{"formula": "h-zirconium ruthenium phosphide", "xc": "r2SCAN meta-GGA", "average linear CTE at 1000 K [×10⁻⁶ K⁻¹]": 9.3, "average linear CTE at 1300 K [×10⁻⁶ K⁻¹]": 9.3}
{"formula": "tetragonal zinc orthotitanate", "lab value": "Zn2TiO4 (alloy, Fd-3m): linear thermal expansion coefficient 11.7 10⁻⁶/K (293 to 1298 K, high-temperature powder XRD)", "xc": "r2SCAN meta-GGA", "average linear CTE at 100 K [×10⁻⁶ K⁻¹]": 3.5, "average linear CTE at 200 K [×10⁻⁶ K⁻¹]": 6.9, "average linear CTE at 300 K [×10⁻⁶ K⁻¹]": 8.6, "average linear CTE at 400 K [×10⁻⁶ K⁻¹]": 9.4, "average linear CTE at 500 K [×10⁻⁶ K⁻¹]": 9.9, "average linear CTE at 700 K [×10⁻⁶ K⁻¹]": 10.3}
{"formula": "chalcopyrite cadmium silicon arsenide", "xc": "r2SCAN meta-GGA", "average linear CTE at 1000 K [×10⁻⁶ K⁻¹]": 6.7, "average linear CTE at 1300 K [×10⁻⁶ K⁻¹]": 6.8}
{"formula": "diamond-cubic germanium", "lab value": "linear thermal expansion coefficient 5.7 10⁻⁶/K (300 K)", "xc": "r2SCAN meta-GGA", "average linear CTE at 100 K [×10⁻⁶ K⁻¹]": 2.8, "average linear CTE at 200 K [×10⁻⁶ K⁻¹]": 5.6, "average linear CTE at 300 K [×10⁻⁶ K⁻¹]": 6.4, "average linear CTE at 400 K [×10⁻⁶ K⁻¹]": 6.7, "average linear CTE at 500 K [×10⁻⁶ K⁻¹]": 6.9, "average linear CTE at 700 K [×10⁻⁶ K⁻¹]": 7.0}